{"compound": "BaLaAu4", "space_group": "I-4m2", "method": "r2SCAN", "reflectance at a wavelength of 450 nm [%]": 47, "reflectance at a wavelength of 550 nm [%]": 50, "reflectance at a wavelength of 633 nm [%]": 52, "reflectance at a wavelength of 650 nm [%]": 51}
{"compound": "Pt2InSn", "space_group": "P-6m2", "system": "Sn-119 Moessbauer spectrometry", "method": "r2SCAN", "Sn isomer shift δ (vs. CaSnO3 or SnO2) [mm/s]": 1.82, "Mössbauer quadrupole splitting of tin [mm/s]": -0.48, "tin electric field gradient (Vzz) [×10²¹ V/m²]": 5.83, "electric field gradient asymmetry η at the tin nucleus": 0.00}
{"compound": "ordered Mg0.25Hg0.75Te", "space_group": "I-42m", "method": "r2SCAN+rVV10", "shear modulus [GPa]": 13.1, "Young's modulus (Y) [GPa]": 35.5, "Poisson's ratio": 0.36, "ρ [g cm⁻³]": 6.86, "bulk modulus [GPa]": 41.8, "Ranganathan–Ostoja-Starzewski anisotropy index": 1.2}
{"compound": "Cs2Pd3USe6", "space_group": "Fmmm", "method": "r2SCAN+rVV10", "enthalpy of formation [eV per atom]": -1.05}
{"compound": "LuPt2Si2", "space_group": "I4/mmm", "method": "r2SCAN", "Lu 5d PDOS per atom integrated over occupied states": 2.2, "occupied Lu 5d band center relative to the Fermi level [eV]": -3.40, "Lu 4f PDOS per atom integrated over occupied states": 14, "occupied Lu 4f band center relative to the Fermi level [eV]": -5.43, "Pt 5d PDOS per atom integrated over occupied states": 9.0, "occupied Pt 5d band center relative to the Fermi level [eV]": -4.48}
{"compound": "spinel Co3S4", "method": "r2SCAN", "atomic volume [Å3/atom]": 15.1, "lab value": "volume = 14.91 Å³/atom (diffraction)"}
{"compound": "Ca3ZnGe5O14", "space_group": "P321", "method": "r2SCAN", "elastic stiffness C11 [GPa]": 136, "elastic stiffness C12 [GPa]": 79.1, "elastic stiffness C13 [GPa]": 75.5, "elastic stiffness C33 [GPa]": 220, "elastic stiffness C44 [GPa]": 38.8, "elastic stiffness C14 [GPa]": 7.1}
{"compound": "Mg5CrS6", "space_group": "C2/m", "method": "r2SCAN", "⟨μ_spin(Cr)⟩ including induced moments [μB]": 4}
{"compound": "Ag2MnV2Se6", "space_group": "C2/m", "method": "HSE06", "calculated band gap in one spin channel [eV]": 1.81}
{"compound": "ordered Mg2.5Zn0.5Al", "space_group": "Cmcm", "method": "r2SCAN", "atomic volume [Å3/atom]": 19.9}
{"compound": "RbPbPaS4", "space_group": "Imma", "method": "r2SCAN + SOC", "valence-band spin splitting Δv [meV]": 0.00, "valence-band spin-splitting coefficient α [eV Å]": 0.00, "spin splitting of the conduction band [meV]": 0.00, "k-linear conduction-band spin-splitting coefficient [eV Å]": 0.00}
{"compound": "Cs3TbDy2Se6", "space_group": "C2/m", "method": "r2SCAN+rVV10 shifted to the HSE06 gap", "static index of refraction (electronic only)": 2.29, "ε_inf": 5.23, "refractive index at a wavelength of 589 nm": 2.43, "Δn(λ → ∞)": 0.071, "Δn at 589 nm": 0.100, "νd": 11}